{"compound": "BaSeS(010)", "space_group": "Cc, No. 9", "system": "4.9 Å film", "method": "PBE+D3", "CBM depth below vacuum [eV]": 3.83}
{"compound": "Li2CuO2", "space_group": "Immm", "system": "(010) surface, 3.7 Å film", "method": "SevenNet-l3i5 (machine-learned potential)", "surface energy [J/m^2]": 0.54}
{"compound": "BaAg₂SnSe₄(001)", "space_group": "I222, No. 23", "system": "12.9 Å film", "method": "HSE06@PBE", "CBM depth below vacuum [eV]": 4.04}
{"compound": "LiCa₂Tl", "space_group": "Fm3̄m, No. 225", "system": "zinc atom occupying a thallium lattice site, 1 in 8", "method": "DFT-r2SCAN", "remark": "doubtful: it includes the strain energy of another functional's geometry", "substitution energy [eV]": 1.09}
{"compound": "K₂WBr₅Cl", "space_group": "I4mm, No. 107", "method": "DFT-PBEsol", "remark": "doubtful: it includes the strain energy of another functional's geometry", "mixing energy relative to K₂WCl₆ and K₂WBr₆ in the Fm3̄m structure [meV atom⁻¹]": 2.602}
{"compound": "wurtzite aluminium antimonide(112̄0)", "system": "8.7 Å film", "experimental value": "AlSb (phase not stated): ionisation energy 5.22 eV (photothreshold)", "method": "HSE06@PBE", "E_vac − E_VBM [eV]": 5.37}
{"compound": "fcc aluminium", "method": "rSCAN", "average DOS within approximately ±0.4 eV of the Fermi level [states/eV per atom]": 0.376}
{"compound": "PtSeTe(101̄0)", "space_group": "P3̄m1, No. 164", "system": "13.6 Å film", "method": "DFT-PBE", "remark": "doubtful: it includes the strain energy of another functional's geometry", "surface energy [J/m^2]": 0.52}
{"compound": "ordered LuGa₀.₅Al₀.₅O₃", "space_group": "C2/m, No. 12", "method": "PBE+D3", "CBM effective mass [m_0]": 0.37}
{"compound": "TaCu", "space_group": "R3̄m, No. 166", "system": "neutral vacant tantalum site, 32-atom cell", "method": "DFT-PBE", "mean outward displacement of first-shell atoms from the defect site [angstrom]": -0.032, "maximum change in position of a host atom [angstrom]": 0.037}
{"compound": "PbSiC₂", "space_group": "P6₃mc, No. 186", "method": "SevenNet-l3i5 (machine-learned potential)", "enthalpy of formation [eV atom⁻¹]": 0.84}
{"compound": "ordered In₀.₅Ga₀.₅N(112̄0)", "space_group": "P3m1, No. 156", "system": "5.0 Å film", "method": "DFT (LDA)", "mean NN distance [angstrom]": 1.919, "slab thickness d between the centres of the outermost atoms [angstrom]": 3.545, "minimum distance between any two atoms [angstrom]": 1.829}
{"compound": "C15 CaRh₂", "system": "neutral vacant rhodium site, 24-atom cell, Ca-rich", "method": "WC", "remark": "doubtful: it includes the strain energy of another functional's geometry", "formation energy [eV]": 0.95}
{"compound": "SnGeO4", "space_group": "P-421m", "system": "(001) surface, 18.3 Å film", "method": "DFT-r2SCAN", "remark": "doubtful: it includes the strain energy of another functional's geometry", "surface energy [J/m^2]": 2.62}
{"compound": "zinc-blende SiGe", "space_group": "F-43m", "system": "(110) surface, 5.9 Å film, hydrogen-capped", "method": "DFT-PBEsol", "CBM depth below vacuum [eV]": 3.23}
{"compound": "ordered Ga₀.₅Al₀.₅N(112̄0)", "space_group": "P3m1, No. 156", "system": "9.5 Å film", "method": "PET-OMat-S+D3(BJ) (machine-learned potential)", "surface energy [J/m^2]": 2.39}
{"compound": "orthorhombic stannous selenide", "space_group": "Pnma, No. 62", "system": "free-standing 2D crystal, 2 layers", "experimental value": "SnSe (orthorhombic (GeS-type, Pnma)): ionisation energy 4.92 eV ((100) face, XPS secondary cut-off)", "method": "DFT (LDA)", "E_vac − E_VBM [eV]": 4.56}
{"compound": "PtPd₃Ge₂Si₂", "space_group": "Pm, No. 6", "system": "lead atom occupying a germanium lattice site (site 1 of 2), 12.5% Pb", "method": "DFT (LDA)", "average DOS within approximately ±0.4 eV of the Fermi level [states/eV per atom]": 0.274}
{"compound": "α-trisilicon tetranitride", "system": "carbon atom occupying a nitrogen lattice site (site 4 of 4), 1 in 16", "experimental value": "undoped Si3N4 (P31c): optical gap 5.6 eV (powder, diffuse reflectance edge)", "method": "PBE0@PBE", "remark": "doubtful", "theoretical maximum gap around the Fermi energy [eV]": 3.280, "cell spin magnetic moment [μ_B]": 1}
{"compound": "GaAl₂N₃(010)", "space_group": "Imm2, No. 44", "system": "14.1 Å film", "experimental value": "GaAl2N3 (alloy, P63mc): band gap 4.87 eV (film, optical transmittance and reflectance)", "method": "HSE06@PBE", "theoretical band gap Eg [eV]": 3.60}
{"compound": "Ca₂AgGa(010)", "space_group": "Amm2, No. 38", "system": "6.1 Å film", "method": "DFT-PBEsol", "surface energy [J/m^2]": 0.76}
{"compound": "NbSiAs", "system": "(100)-oriented slab, about 10 Å thick", "method": "DFT-PBEsol", "work function [eV]": 4.51}
{"compound": "Y₂Sc₂InN₅(110)", "space_group": "I4/mmm, No. 139", "system": "4.7 Å film", "method": "PET-MAD-S 1.6 (machine-learned potential)", "surface energy [J/m^2]": 1.08}
{"compound": "InGa₂N₃(010)", "space_group": "Imm2, No. 44", "system": "10.0 Å film", "method": "HSE06@PBE", "CBM depth below vacuum [eV]": 4.89}
{"compound": "Ta2WMoS8", "space_group": "P1", "method": "DFT-PBE", "remark": "doubtful", "average DOS within approximately ±0.4 eV of the Fermi level [states/eV per atom]": 0.408}
{"compound": "ordered InP₀.₂As₀.₂Sb₀.₆(112̄0)", "space_group": "R3m, No. 160", "system": "8.9 Å film", "method": "DFT-PBEsol", "mean NN distance [angstrom]": 2.674, "slab thickness d between the centres of the outermost atoms [angstrom]": 7.713, "minimum distance between any two atoms [angstrom]": 2.521}
{"compound": "Sc2GaAlO6", "space_group": "R3", "system": "neutral Li interstitial, 40-atom cell, from the pure elements", "method": "DFT-PBEsol", "formation energy [eV]": 1.66}
{"compound": "rhombohedral GST-124", "system": "free-standing 2D crystal, 2 layers", "method": "DFT (LDA)", "theoretical band gap Eg [eV]": 0.30}
{"compound": "MnVO₄", "space_group": "Cmmm, No. 65", "system": "platinum atom occupying a manganese lattice site, 1 in 4", "method": "RPBE", "average DOS within approximately ±0.4 eV of the Fermi level [states/eV per atom]": 0.370, "spin polarization near the Fermi level [%]": 6.53, "maximum spin magnetic moment on a single atom [μ_B]": 2.669}
{"compound": "InN (indium mononitride)", "system": "(112̄0)-oriented slab, about 7 Å thick, with Al for the outermost In", "method": "RPBE", "CBM depth below vacuum [eV]": 4.24}
{"compound": "In₂O₃ (diindium trioxide)", "space_group": "C2/m, No. 12", "system": "(100) slab, 19.3 Å film", "method": "DFT (LDA)", "remark": "doubtful: it includes the strain energy of another functional's geometry", "surface energy [J/m^2]": 0.84}
{"compound": "ordered TlSe₀.₇₅S₀.₂₅", "space_group": "Fmm2, No. 42", "method": "optB86b-vdW", "remark": "doubtful: it includes the strain energy of another functional's geometry", "mixing energy relative to TlSe and TlS in the I4/mcm structure [meV atom⁻¹]": 3.191}